Simulation summary

According to PBEsol, Na2PbO2 (I4/mmm, #139) (same cell size and shape as Na2HgO2) has an average DOS within approximately ±0.2 eV of the Fermi level of 0.302 states/eV per atom.

According to r2SCAN, TaNbP2 (P4/mmm, #123) has an average DOS within approximately ±0.2 eV of the Fermi level of 0.676 states/eV per atom, a ħω_p (directional average) of 8.102 eV, a Drude ħω_p (ab-plane component) of 8.182 eV, a c-axis Drude plasma frequency of 7.941 eV, an orientationally averaged ρλ figure of merit of 5.883 10⁻¹⁶ Ω m² and a ρ0λ within the basal plane of 5.805 10⁻¹⁶ Ω m².

According to PBE, WSi (Pm-3m) has an average DOS within approximately ±0.2 eV of the Fermi level of 1.090 states/eV per atom and a mean Fermi velocity ⟨vF⟩ of 4.480 10⁵ m/s.

At the WC level, LaB6 (Pm-3m, #221) shows an average DOS within approximately ±0.2 eV of the Fermi level of 0.131 states/eV per atom.

According to vdW-DF, 4H-Au (P63/mmc, #194) has an average DOS within approximately ±0.2 eV of the Fermi level of 0.283 states/eV per atom and a mean Fermi velocity ⟨vF⟩ of 13.81 10⁵ m/s.

According to PBE, Ga2PAs (R-3m, #166) (same cell size and shape as Al2PAs) has an average DOS within approximately ±0.2 eV of the Fermi level of 0.449 states/eV per atom and a mean Fermi velocity ⟨vF⟩ of 8.300 10⁵ m/s.

According to PBEsol, TaMoCN (P3m1) has an average DOS within approximately ±0.2 eV of the Fermi level of 0.259 states/eV per atom, a ħω_p (directional average) of 3.432 eV, a Drude ħω_p (ab-plane component) of 3.524 eV, a c-axis Drude plasma frequency of 3.240 eV, an orientationally averaged ρλ figure of merit of 22.92 10⁻¹⁶ Ω m² and a ρ0λ within the basal plane of 22.92 10⁻¹⁶ Ω m².

According to PBEsol, ZrTaCN (P4/mmm) has an average DOS within approximately ±0.2 eV of the Fermi level of 0.324 states/eV per atom, a mean Fermi velocity ⟨vF⟩ of 8.843 10⁵ m/s, a G_VRH of 193.7 GPa, an E_VRH of 478.9 GPa, an elastic constant C11 of 564.6 GPa and an elastic constant C12 of 247.1 GPa.

At the PBE level, hcp Cd (P63/mmc) (-1.5% biaxial strain in the (10-10) plane) (remark: doubtful) shows an average DOS within approximately ±0.2 eV of the Fermi level of 0.268 states/eV per atom and an energy difference ΔE with respect to the unstrained lattice of 3.212 meV atom⁻¹.

At the r2SCAN level, α-Ti (+1.6% biaxial strain parallel to (0001)) shows an average DOS within approximately ±0.2 eV of the Fermi level of 0.913 states/eV per atom, a mean Fermi velocity ⟨vF⟩ of 3.171 10⁵ m/s, a ħω_p (directional average) of 3.952 eV, a Drude ħω_p (ab-plane component) of 3.966 eV, a c-axis Drude plasma frequency of 3.926 eV and an orientationally averaged ρλ figure of merit of 11.85 10⁻¹⁶ Ω m². In experiments on unstrained Ti (P63/mmc), the plasma energy is 2.52 eV (Drude fit by eye to infrared optical constants).

According to PBE, RhIn3 (Pm-3m) (remark: doubtful) has an average DOS within approximately ±0.2 eV of the Fermi level of 0.683 states/eV per atom.

According to r²SCAN+rVV10, ScGa2YN4 (Cmmm) has an average DOS within approximately ±0.2 eV of the Fermi level of 0.072 states/eV per atom.

At the r2SCAN level, hexagonal close-packed Os shows an average DOS within approximately ±0.2 eV of the Fermi level of 0.561 states/eV per atom and a mean Fermi velocity ⟨vF⟩ of 8.155 10⁵ m/s.

According to LDA, Ni3O (P6322, #182) has an average DOS within approximately ±0.2 eV of the Fermi level of 1.483 states/eV per atom, a spin polarisation of the electronic states near the Fermi level of 2.66 % and a max. atomic spin moment ms of 0.104 μB.

At the LDA level, VO (Pm-3m, #221) (same cell size and shape as NbO) shows an average DOS within approximately ±0.2 eV of the Fermi level of 0.807 states/eV per atom and a max. atomic spin moment ms of 0.000 μB.

According to r2SCAN, ScPt (Pm-3m, #221) (same cell size and shape as ScRu) has an average DOS within approximately ±0.2 eV of the Fermi level of 0.520 states/eV per atom and a mean Fermi velocity ⟨vF⟩ of 8.392 10⁵ m/s.

At the PBE level, Hf2TaC2N (P-3m1, #164) shows an average DOS within approximately ±0.2 eV of the Fermi level of 0.251 states/eV per atom.

At the PBE level, hcp Zn (P63/mmc, #194) (+1.2% biaxial strain parallel to (0001)) (remark: doubtful: the average over energy may be far from the value at the Fermi level itself, and can even change the other way) shows an average DOS within approximately ±0.2 eV of the Fermi level of 0.186 states/eV per atom.

According to PBE, TiWN2 (P-6m2, #187) (same cell size and shape as HfWN2) has an average DOS within approximately ±0.2 eV of the Fermi level of 0.136 states/eV per atom.

At the PBE level, Ta (Im-3m, #229) (biaxially strained by +3% in the (001) plane, cell otherwise fixed) shows an average DOS within approximately ±0.2 eV of the Fermi level of 1.451 states/eV per atom, a mean Fermi velocity ⟨vF⟩ of 5.424 10⁵ m/s, a ħω_p (directional average) of 8.134 eV, a Drude ħω_p (ab-plane component) of 8.018 eV, a c-axis Drude plasma frequency of 8.361 eV and an orientationally averaged ρλ figure of merit of 4.574 10⁻¹⁶ Ω m². Measurements on unstrained Ta (Im-3m) find a plasma energy of 6.2 eV and a plasma energy of 7.2 eV (295 K, Drude fit).

At the RPBE+SOC level, rocksalt HfC (Fm-3m, #225) shows an average DOS within approximately ±0.2 eV of the Fermi level of 0.134 states/eV per atom.

According to PBEsol, NbTiMo2 (Cmmm, #65) has an average DOS within approximately ±0.2 eV of the Fermi level of 1.042 states/eV per atom, a mean Fermi velocity ⟨vF⟩ of 3.953 10⁵ m/s, a G_VRH of 68.44 GPa, an E_VRH of 185.1 GPa, a ħω_p (directional average) of 6.721 eV and an orientationally averaged ρλ figure of merit of 6.287 10⁻¹⁶ Ω m².

At the PBE level, hcp Sc (P63/mmc) shows an average DOS within approximately ±0.2 eV of the Fermi level of 1.917 states/eV per atom and a mean Fermi velocity ⟨vF⟩ of 2.438 10⁵ m/s.

At the LDA (VWN) level, TiNbCN (R3m) shows an average DOS within approximately ±0.2 eV of the Fermi level of 0.341 states/eV per atom and a mean Fermi velocity ⟨vF⟩ of 6.391 10⁵ m/s.